| Compound | Symmetry | System | Functional | Remark | Result | measured |
|---|---|---|---|---|---|---|
| Sn2Te3O8 | Cmcm | - | r²SCAN | - | net moment 0.0 μB per atom | - |
| Ga2Mg3Se6 | C2 | - | r2SCAN+rVV10 | - | shear modulus 18 GPa; Young's modulus 48 GPa | - |
| Ga3RhEr2 | Cm | - | r2SCAN+rVV10 | - | bulk modulus 103 GPa | - |
| galena (lead sulphide) | - | - | the study of doping limits (r2SCAN, against HSE06's band edges) | - | n-type doping limit below the conduction-band bottom -0.19 eV; p-type doping limit above the valence-band top -0.48 eV | - |
| Ga2Cs2As2O | C2/m | - | HSE | - | computed band gap 1.7 eV | - |
| AlMg2AgS4 | Pmn2_1 | - | r²SCAN | - | energy of formation -1.3 eV per atom | - |
| Hf3Ge | P4_2/n | (2 1 1)-oriented surface | r2SCAN+rVV10 | - | work function 4.2 eV | - |
| Nd2Zr2O7 | Fd-3m | - | a search for hops corrected in HSE06 (with a learned potential, which alone relaxed some or all structures) | here with no correction for the supercell's size | migration barrier for O by vacancies in all three directions, by HSE06 0.70 eV | - |
| ZrNBr (zirconium nitride bromide) | Pmmn | - | r2SCAN+rVV10 | - | shear modulus 30 GPa; Young's modulus 73 GPa | - |
| AgAsSe | Pnma | V_Ag⁰, Ag-rich | r2SCAN+rVV10 | - | defect formation energy 0.1 eV | - |
| Ga3Ba3N5 | C2/c | V_N⁰, N-rich | r²SCAN | - | defect formation energy 2.1 eV | - |
| BiMnMg | P2_1/m | - | r²SCAN | - | volume 23 Å³ per atom | - |
| CaSb2O4 | C2/m | (1 0 0)-oriented surface | HSE06, as a correction to r2SCAN+rVV10 | - | ionisation energy by HSE06 at the most stable face 5.55 eV; electron affinity by HSE06 1.88 eV | - |
| Pt2Mo-type Ni2Mo | - | - | r²SCAN | - | net moment 0.0 μB per atom | - |
| GdNa3Br6 | P2_1/c | (1 0 -1)-oriented surface | r2SCAN+rVV10 | - | surface energy 0.3 J/m² | - |
| ZnCdTe2 | I-42d | Ge_Te | r2SCAN+rVV10, against HSE06's band edges | - | defect's donor level, below the conduction-band bottom 1.68 eV; defect's acceptor level, above the valence-band top 0.59 eV; defect's deepest level, from the nearer band edge 0.61 eV | - |
| AlSrSiN3 | P2_1 | - | PBEsol ΔSCF, scaled to measurement | - | estimated energy of Ce³⁺'s lowest 4f-5d absorption 2.95 eV | - |
| BaCN2 | I4/mcm | - | HSE | - | volume 16 Å³ per atom | - |
| α-B | R-3m | - | derived from HSE06, and from the study of doping limits (r2SCAN, against HSE06's band edges) | - | span between the two doping limits 3.55 eV | - |
| Mn4As3 | C2/m | - | r²SCAN | - | density 6.16 g/cm³; energy above competing phases 23 meV/atom; cohesive energy 3.49 eV/atom; states at Fermi level 0.28 per eV per atom | - |
| PbPdPr | P-62m | - | r²SCAN | - | volume 24 Å³ per atom | - |
| wurtz-kesterite CZSiS | - | - | r²SCAN | - | density 4.04 g/cm³; energy above competing phases -17 meV/atom; cohesive energy 3.90 eV/atom | Cu2ZnSiS4 (orthorhombic, Pmn21): density = 3.94 g/cm³ |
| Heusler InCu2Lu | - | - | GGA-PBEsol | - | net moment 0.0 μB per atom | - |
| AlKSb4 | Pnma | temperature: 300, doping: 20 | a constant relaxation time in r2SCAN with spin-orbit coupling | - | Seebeck coefficient with 10²⁰ electrons per cm³ at 300 K from the bands alone -64 μV/K; Seebeck coefficient with 10²⁰ holes per cm³ at 300 K from the bands alone 66 μV/K | - |